Simulation summary

Q: What does GLLB-SC give for calcium dicarbide (I4/mmm, #139) (-2.4% biaxial strain in the (110) plane)?
A: The hole eff. mass (directional harmonic avg.) is 2.433 mₑ.

Q: What does PBEsol+DMFT give for Ca₂AlCrF₁₀ (P1̄, #2) (at 3 GPa)?
A: The largest long-lived d-shell local moment in the paramagnetic state is 2.932 μ_B and the largest instantaneous d-shell magnetic moment is 3.014 μ_B.

Q: What does rev-vdW-DF2 give for VPt₂SSe₅ (Cm, #8)?
A: The formation energy from the elements is -0.47 eV atom⁻¹.

Q: What does HSE06 give for Sc₃Sb₂Se (Immm, #71)?
A: The calculated energy band gap is 0.00 eV.

Q: What does TM give for Ge3Sc2Se3Te3 (R3m)?
A: The mean density of states in a window of roughly ±0.4 eV centred on E_F is 0.209 states/eV per atom.

Q: What does HSE06 give for BaSr₂MgTe₄ (P1̄, #2)?
A: The ρ is 4.869 g/cc, the average nearest-neighbor distance is 3.216 Å, the lattice parameter a is 9.331 Å, the unit-cell parameter b is 9.352 Å and the unit-cell edge length c is 9.349 Å.

Task: estimate the PET-OMAD-S (machine-learned potential) result for InBN₂ (R3m, #160) (remark: without LO-TO splitting).
Answer: highest phonon wavenumber at q = 0 (without LO–TO splitting) 1148 1/cm

Measurements on TaC (Fm-3m) find a volume of 11.04 Å³/atom (diffraction).
Task: estimate the TPSS result for WC-type tantalum(IV) carbide (P6̄m2, #187).
Answer: volume per atom 11.6 Å3/atom

Task: estimate the SCAN0 result for K2BaSnI6 (R3) (at 2 GPa).
Answer: calculated energy band gap 4.45 eV

Q: What does r2SCAN give for Zn₃FeS₄ (I4̄2m, #121)?
A: The formation energy from the elements is -0.83 eV atom⁻¹.

Task: estimate the MACE-MPA-0 (machine-learned potential) result for VMoAlGe₃ (Cm, #8) (remark: without LO-TO splitting).
Answer: highest phonon wavenumber at q = 0 (without LO–TO splitting) 306 1/cm

When MoSe2 (P63/mmc) is measured, the bulk modulus is 45.7 GPa.
Task: estimate the LDA result for molybdenum(IV) selenide (C2/m, #12).
Answer: incompressibility 56 GPa

Task: estimate the PET-OMAD-S (machine-learned potential) result for Ta6W (R-3).
Answer: volume per atom 17.3 Å3/atom

Task: estimate the r2SCAN result for TaNb₅N₆ (R3, #146).
Answer: mean density of states in a window of roughly ±0.4 eV centred on E_F 0.297 states/eV per atom

Task: estimate the optB86b-vdW result for PuRu₂Si₂ (Fmmm, #69) (+2.4% biaxial strain in the (001) plane) (remark: not the ground state).
Answer: calculated energy band gap 0.00 eV

Task: estimate the r2SCAN result for Cu₂HgSiSeS₂Te (Cm, #8).
Answer: lattice parameter a 8.146 Å, unit-cell parameter b 8.091 Å, unit-cell edge length c 6.683 Å, ρ 5.862 g/cc, average nearest-neighbor distance 2.316 Å and ∠(a, c) of the conventional cell 126.3 degrees

Experimentally, HgSe (F-43m) has a band gap of 0.0 eV (zero-gap material).
Task: estimate the TASK result for cinnabar-type mercury(II) selenide.
Answer: calculated energy band gap 1.43 eV

Task: estimate the PBEsol result for Mg₂ScVO₆ (R3, #146).
Answer: conduction-band effective mass 3.26 mₑ

Task: estimate the r2SCAN result for Sn₅Te₇ (P3̄m1, #164).
Answer: calculated energy band gap 0.00 eV

Q: What does r2SCAN give for cubic caesium lead bromide (-4.5% uniaxial strain along [001])?
A: The calculated direct gap E_g,dir is 1.718 eV.

Task: estimate the r2SCAN result for Mg₂CdHgTe₄ (I4̄, #82).
Answer: formation energy from the elements -0.71 eV atom⁻¹

When C11H7N (P21) is measured, the volume is 10.20 Å³/atom (100 K, diffraction).
Q: What does rVV10 give for C₁₁H₇N (P2₁, #4)?
A: The volume per atom is 9.8 Å3/atom.

Q: What does r2SCAN give for Y₃AlO₆ (Cmc2₁, #36) (at 9 GPa)?
A: The volume per atom is 12.4 Å3/atom.

Task: estimate the mBEEF result for AlB2-type NbB2 (P6/mmm).
Answer: volume per atom 9.1 Å3/atom

Q: What does HSE12 give for SrCaTi₄O₁₀ (P1, #1)?
A: The calculated energy band gap is 5.16 eV.

Task: estimate the r2SCAN result for Ba₂SrY₃Ag₃Sn₃ (Imm2, #44).
Answer: ρ 6.135 g/cc, average nearest-neighbor distance 3.298 Å, lattice parameter a 5.498 Å, unit-cell parameter b 16.56 Å, unit-cell edge length c 7.779 Å and average nearest-neighbor distance at the 14-coordinate Sn site 3.597 Å

Q: What does SCAN give for ZrSn₂SSe₅ (P3m1, #156)?
A: The conduction-band effective mass is 0.44 mₑ.

Q: What does r2SCAN+D3(BJ) give for C₄H₄N₈ (P2₁/c, #14) (at 6 GPa) (remark: doubtful)?
A: The hole eff. mass (directional harmonic avg.) is 2.076 mₑ.

Task: estimate the r2SCAN result for Ta₄ZrFe₅ (P4/mmm, #123) (at 6 GPa).
Answer: volume per atom 14.3 Å3/atom

Q: What does r2SCAN give for Al8N2AsP3Sb2 (C2) (on the lattice of Ga8N2AsP3Sb2)?
A: The median of the optical transition energies is 4.643 eV.

Q: What does PBEsol give for Ir₄Pt₆Ni₂CuAu₃ (P1, #1) (at 1.5 GPa)?
A: The volume per atom is 14.3 Å3/atom.

Q: What does r2SCAN give for Ta₂IrAl₃ (P6₃/mmc, #194) (at 8 GPa)?
A: The dilatation ΔV/V is -3.601 %.